Calculated properties

Calculations on CsScO2 in Pbca with r²SCAN yield a K_0 of 48 GPa.
Calculations on CuMoN2 in P-6m2 with r²SCAN yield a K_0 of 234 GPa.
With r²SCAN, we obtain for CoPt in P4/nmm a K_0 of 240 GPa.
With r²SCAN, we obtain for TiAl3 in R-3m a K_0 of 103 GPa. Measurements on TiAl3 (tI8, I4/mmm) find a bulk modulus of 105.6 GPa (polycrystal, average of single-crystal constants).
Calculations on TaVC2 in I4_1/amd with r²SCAN yield a K_0 of 296 GPa.
Calculations on Pd6Sn2B in Fm-3m with r²SCAN yield a K_0 of 158 GPa.
Calculations on Nb2Be17 in C2/m with r²SCAN yield a K_0 of 141 GPa. Measurements on Nb2Be17 (hR19, R-3m) find a bulk modulus of 141 GPa.
Calculations on orthorhombic GeS with r²SCAN+D4 yield a K_0 of 30 GPa. As measured, it has a bulk modulus of 40.7 GPa (alpha-SnS type).
Calculations on pyrochlore Dy2Sn2O7 with r²SCAN yield a K_0 of 190 GPa.
With r²SCAN, we obtain for Pb3Ru3O10 in P23 a K_0 of 108 GPa.
Calculations on PbBe4HfO7 in P6_3mc with r²SCAN yield a K_0 of 198 GPa.
Calculations on Cs2PbW3O12 in P-3c1 with r²SCAN yield a K_0 of 10 GPa.
Calculations on filled skutterudite LaRu4As12 in Im-3 with r²SCAN yield a K_0 of 137 GPa.
With r²SCAN, we obtain for BaLaScIrSiO3 in P4/nmm a K_0 of 130 GPa.
Calculations on VN in P6_3/mmc with r²SCAN yield a K_0 of 348 GPa. Experimentally, VN (Fm-3m) has a bulk modulus of 267.7 GPa (film, from elastic constants measured by line-focus acoustic microscopy).
Calculations on CsCa2W2ReO12 in C2/c with r²SCAN yield a K_0 of 46 GPa.
With r²SCAN, we obtain for Ca3Tm2Ge3O12 garnet a K_0 of 121 GPa.
Calculations on Mg3Zn7F20 in Cmmm with r²SCAN yield a K_0 of 113 GPa.
Calculations on K2MoO(O2)F4 in Cmc21 with r²SCAN+rVV10 yield a K_0 of 24 GPa.
Calculations on Ca3(PO4)2 in P2_1/c with r²SCAN yield a K_0 of 70 GPa. Experiment gives Ca3(PO4)2 (R-3m) a bulk modulus of 100.2 GPa (powder, 300 K, synchrotron XRD in diamond-anvil cell to 40 GPa).
Calculations on La2InH2 in I4/mmm with r²SCAN+rVV10 yield a K_0 of 55 GPa.
With r²SCAN, we obtain for Mn3FeTa2N6 in P2_1 a K_0 of 127 GPa.
With r²SCAN, we obtain for Sr6Zr2SnO10S2 in P-1 a K_0 of 104 GPa.
Calculations on Ru4Ir6Sb11Te9 in P1 with r²SCAN yield a K_0 of 122 GPa.
With r²SCAN+U, we obtain for Mg4V2O9 in Ibam a K_0 of 38 GPa.
Calculations on PdAlO4 in Cmmm with r²SCAN yield a K_0 of 213 GPa.
Calculations on MnFe7Co3Al in Pmm2 with r²SCAN yield a K_0 of 167 GPa.
Calculations on enargite-type Cu3PSe4 with r²SCAN yield a K_0 of 72 GPa.
With GGA-PBEsol, we obtain for BaAl2Si2O8 in P4_222 a K_0 of 44 GPa.
Calculations on KIr2B2 in I4/mmm with r²SCAN+rVV10 yield a K_0 of 76 GPa.
Calculations on Mg4Te2SeS in I-42m with r²SCAN+rVV10 yield a K_0 of 46 GPa.
With r²SCAN, we obtain for SrHf7N8 in Fm-3m a K_0 of 252 GPa.